With hybrid DFT (HSE06), we obtain for Li9NS3 [Pm-3m] a lattice constant a of 5.462 Å, a density of 1.759 g/cm³ and a mean distance to the nearest neighbour of 2.198 Å. Experiment gives Li9NS3 (Pm-3m) a = 5.515 Å.

Calculations on montroydite (HgO) [Pnma] with rev-vdW-DF2 yield a mean electron mass of 1.10 m_e.

Calculations on SiSn [I-4] with DFT (r2SCAN) yield a calculated band gap of 0.71 eV.

With DFT (r2SCAN), we obtain for Ca2HfTiO6 [P4/mcc] an energy relative to the I4/m order of 10.19 meV/atom.